Simulation summary

## NdScO3 (space group Pnma)
r2SCAN results
atomic volume: 13.0 A^3/atom
lab value: volume 12.91 Å³/atom (diffraction)

## CdSiN₂ (space group #33)
r2SCAN results
atomic volume: 11.8 A^3/atom

## WTaAgS₄ (space group #63)
r2SCAN+rVV10 results
atomic volume: 19.1 A^3/atom

## TiVO4 (space group Pmm2)
r2SCAN+rVV10 results
atomic volume: 10.9 A^3/atom

## Cd₂TeSe (space group #160)
r2SCAN+rVV10 results
atomic volume: 31.4 A^3/atom

## VSi₃ (space group #63)
r2SCAN results
atomic volume: 14.2 A^3/atom

## Ga₂Se₅ (space group #5)
r2SCAN+rVV10 results
atomic volume: 25.2 A^3/atom

## Pd₂YBa (space group #59)
r2SCAN results
atomic volume: 27.0 A^3/atom